Calculated properties

Q: What does r2SCAN meta-GGA give for the iridium cobalt antimonide Ir2CoSb (space group I4/mmm)?
A: The largest site-resolved magnetic moment is 1.95 Bohr magnetons, the saturation magnetisation μ_0M_s is 0.43 T, the spin polarization ratio at the Fermi energy (absolute value) is 12 % and the magnetic energy difference ΔE = E_other − E_FM (lowest-energy other order) is 88 meV per magnetic atom.

Q: What does r2SCAN+rVV10 give for Ru2SiO7 (space group P2221)?
A: The largest site-resolved magnetic moment is 1.15 Bohr magnetons, the saturation magnetisation μ_0M_s is 0.00 T and the spin polarization ratio at the Fermi energy (absolute value) is 0.00 %.

Experiment gives Cr3S4 (monoclinic, C2/m) an ordered moment of 2.3 μB (for Cr, neutron diffraction).
Task: estimate the r2SCAN meta-GGA result for Cr3S4 (space group Cmcm).
Answer: largest site-resolved magnetic moment 3.36 Bohr magnetons, saturation magnetisation μ_0M_s 1.00 T, spin polarization ratio at the Fermi energy (absolute value) 100 % and magnetic energy difference ΔE = E_other − E_FM (lowest-energy other order) 15 meV per magnetic atom

Q: What does DFT (PBEsol) give for intermetallic TiCo6Ga (space group Fm-3m)?
A: The largest site-resolved magnetic moment is 1.18 Bohr magnetons, the saturation magnetisation μ_0M_s is 0.84 T, the spin polarization ratio at the Fermi energy (absolute value) is 80 % and the magnetic energy difference ΔE = E_other − E_FM (lowest-energy other order) is 24 meV per magnetic atom.

Task: estimate the r2SCAN meta-GGA result for Fe32AsS31 (space group P4mm).
Answer: largest site-resolved magnetic moment 3.04 Bohr magnetons and saturation magnetisation μ_0M_s 0.01 T

Q: What does r2SCAN meta-GGA give for the europium titanium chromium arsenide EuTiCr3As5 (space group R3m)?
A: The largest site-resolved magnetic moment is 6.72 Bohr magnetons, the saturation magnetisation μ_0M_s is 0.27 T, the spin polarization ratio at the Fermi energy (absolute value) is 62 % and the magnetic energy difference ΔE = E_other − E_FM (lowest-energy other order) is -31.7 meV per magnetic atom.

Experiment gives MnCoSi (Pnma) an ordered moment of 2.6 μB (for Mn, at 4.2 K, by neutron diffraction).
Q: What does r2SCAN meta-GGA give for the manganese cobalt silicide MnCoSi (space group P-62m)?
A: The largest site-resolved magnetic moment is 3.32 Bohr magnetons, the saturation magnetisation μ_0M_s is 1.39 T, the spin polarization ratio at the Fermi energy (absolute value) is 69 % and the magnetic energy difference ΔE = E_other − E_FM (lowest-energy other order) is 118 meV per magnetic atom.

Q: What does r2SCAN+U give for Cu2MnTiO6 (space group P2/m) (remark: the magnetic order is undecided)?
A: The largest site-resolved magnetic moment is 2.66 Bohr magnetons, the spin polarization ratio at the Fermi energy (absolute value) is 16 % and the magnetic energy difference ΔE = E_other − E_FM (lowest-energy other order) is -3 meV per magnetic atom.